Computed values

In9Al2GaTe3Se9 in P31m
functional: PBE+D3(BJ)
volume: 29.8 Å³/atom

HfZrTaS6 in Cm
functional: PBE+D3(BJ)
volume: 20.4 Å³/atom

Pb4Te3S in Pm-3m
functional: PET-OMat-S (machine-learned potential)
volume: 33.6 Å³/atom

TiSnS4 in Imma
functional: GGA-PBEsol
volume: 21.2 Å³/atom

cubic KNbO3
functional: GGA-PBE
volume: 13.0 Å³/atom
measured: KNbO3 (P4mm): volume = 12.98 Å³/atom (diffraction)

fcc Ni
functional: MEAM (force field)
volume: 10.9 Å³/atom
measured: volume = 10.94 Å³/atom (293 K, diffraction)

TaNbO5 in P1
functional: GGA-PBEsol
volume: 12.7 Å³/atom

Y5In3O12 in P1
functional: r²SCAN
volume: 13.3 Å³/atom

Mo3S4Se2 in Cm
functional: PBE+D3(BJ)
volume: 18.0 Å³/atom

CaSn3S4 in Pm-3m
functional: GGA-PBEsol
volume: 23.4 Å³/atom

Hf2GeSiO8 in C2/m
functional: GGA-PBE
volume: 10.8 Å³/atom

Mg2CdZn2Te5 in Imm2
functional: GGA-PBEsol
volume: 31.2 Å³/atom

TiGeN2O in Cc
functional: GGA-PBE
volume: 15.9 Å³/atom

zinc blende SnSi
functional: GFN1-xTB (tight binding)
volume: 27.4 Å³/atom

HfSnS2Se2 in Pm
functional: PBE+D3(BJ)
volume: 23.9 Å³/atom

cubic BaZrO3 in Pm-3m
functional: WC
volume: 14.7 Å³/atom
measured: volume = 14.73 Å³/atom (diffraction)